Calculated properties

At the r²SCAN level, Pt₂NiZn intermetallic (space group Pmmm, #47) ((010)-layered antiferromagnetic order) shows a D(E) averaged from about 0.4 eV below to about 0.4 eV above E_F of 0.723 states/eV per atom, a largest single-site spin moment (m_max) of 0.974 μB and a total energy relative to the FM-initialised calculation of 35.75 meV per Ni atom. At the r²SCAN level, Ni₅CuAl₄ intermetallic (space group P4/mmm, #123) (at the lattice parameters of Ni₅CuGa₄) shows an average nearest-neighbor distance of 2.470 Å and an average first-shell bond length around the Al site of 2.584 Å. According to GLLB-SC, ZnSnAsP (space group I2₁2₁2₁, #24) has an orientationally averaged effective hole mass (harmonic average) of 0.118 mₑ. At the r²SCAN level, Ba₂ScAl₃O₈ (barium scandium aluminum oxide) (space group P3, #143) shows an electron band mass of 0.48 mₑ. At the CHGNet 0.3.0 (machine-learned potential) level, MgNi₂TaO₆ (magnesium nickel tantalum oxide) (space group R3, #146) (remark: without LO-TO splitting) shows a highest phonon wavenumber at q = 0 (without LO–TO splitting) of 634 cm⁻¹. At the GGA-PBEsol level, Fe₆GaMg intermetallic (space group P4/mmm, #123) shows a theoretical band-gap energy of 0.0 eV. At the HSEsol level, Mg₃Pd₄Pb₂ intermetallic (space group P3̄m1, #164) shows a D(E) averaged from about 0.2 eV below to about 0.2 eV above E_F of 0.235 states/eV per atom. At the EAM (force field) level, Cu₃FePdNi₃ intermetallic (space group P4mm, #99) shows a volume of 12 Å³/atom. At the SCAN+rVV10 level, Pd5GaP (space group P4/mmm) shows a heat of formation of -0.6 eV/atom. At the SevenNet-0 (machine-learned potential) level, Al2ZrTaN4 (space group P2/m) shows a VRH shear modulus G of 146.6 GPa, a Hill-averaged Young's modulus of 378.4 GPa, a ν_VRH of 0.290, a polycrystalline P-wave velocity of 8.015 km s⁻¹, a speed of sound (shear waves, polycrystal) of 4.357 km s⁻¹ and a Debye temperature from elastic wave velocities of 665.8 K. According to WC, HfMnCoSn intermetallic (space group F4̄3m, #216) has a D(E) averaged from about 0.2 eV below to about 0.2 eV above E_F of 0.284 states/eV per atom and an average electron speed at the Fermi level of 1.601 10⁵ m/s. According to HSE06+D3(BJ), Pt3PdSe8 (space group P2/m) has a theoretical band-gap energy of 0.3 eV. At the LDA level, ZrCu₃S₄ (zirconium copper sulfide) (space group P4̄3m, #215) shows a heat of formation of -0.7 eV/atom. At the PBEsol+D3(BJ) level, Ge₂H₆O₂Te (space group Cmcm, #63) shows an electron band mass of 0.52 mₑ. At the GGA-PBEsol level, TaV3Ni4 (space group Pmm2) shows a heat of formation of -0.2 eV/atom. According to HSE, ordered In₀.₂₅Al₀.₇₅As₀.₇₅Sb₀.₂₅ (space group Amm2, #38) has a heat of formation of -0.5 eV/atom. According to SevenNet-0 (machine-learned potential), Mg₂Sb₂O₇ (space group C2/m, #12) has a volume of 14 Å³/atom. At the rev-vdW-DF2 level, Ba₂CoO₂Cl₂ (space group I4/mmm, #139) shows a theoretical band-gap energy of 0.0 eV. At the GGA-PBEsol level, Ga5N3As2 (space group C2) shows a volume of 15 Å³/atom. According to r2SCAN+D3(BJ), ScInTe3 (space group Cmc21) has an orientationally averaged effective hole mass (harmonic average) of 0.403 mₑ. According to PET-OMat-S (machine-learned potential), Pt₂CoAl₃ intermetallic (space group P4/mmm, #123) has a bulk modulus B of 180 GPa. At the GGA-PBEsol level, Rh₂CoIn intermetallic (space group I4/mmm, #139) shows an elastic stiffness c12 of 166.4 GPa, an elastic stiffness c13 of 193.2 GPa, an elastic stiffness c33 of 238.2 GPa, an elastic stiffness c44 of 96.72 GPa, a largest single-site spin moment (m_max) of 1.906 μB and a ν_VRH of 0.381. At the HSE level, AgC2N3 (space group Pnma) (at 4 GPa) shows a theoretical band-gap energy of 4.8 eV. At the SevenNet-l3i5 (machine-learned potential) level, BaTiS3 (space group P3m1) (remark: without LO-TO splitting) shows a highest phonon wavenumber at q = 0 (without LO–TO splitting) of 357 cm⁻¹. Experiment gives BaTiS3 (hexagonal room-temperature phase, P63cm) a highest zone-centre phonon of 385 cm⁻¹ (300 K, polarized Raman). At the HISS level, C₁₈H₁₂N₂O₂ (space group C2, #5) (at p = 4 GPa) shows a theoretical band-gap energy of 3.7 eV. According to MS1, FeAlSn (space group I4mm) has a volume of 15 Å³/atom. At the GGA-PBEsol level, HfZrN2 (space group R-3m) shows a volume of 12 Å³/atom. At the MACE-MPA-0 (machine-learned potential) level, Nb2TiWC4 (space group P3m1) (remark: without LO-TO splitting) shows a highest phonon wavenumber at q = 0 (without LO–TO splitting) of 579 cm⁻¹. At the OFR2 level, BaNbP₂ (barium niobium phosphide) (space group R3̄m, #166) shows a heat of formation of -0.9 eV/atom. According to GGA-PBEsol, MnBAsO (space group Pmc21) (at 6 GPa) has a volume of 12 Å³/atom. According to GGA-PBEsol, Heusler TaCo₂Al ((110) in-plane biaxial strain of +2%) has an orbital contribution to the magnetic moment of the most magnetic element of 0.055 μB and a ⟨σ_∥⟩ (tension positive) of 7.492 GPa. At the HSE level, MgZn₅S₄Se₂ (space group P3m1, #156) (at p = 4 GPa) shows a volume of 20 Å³/atom.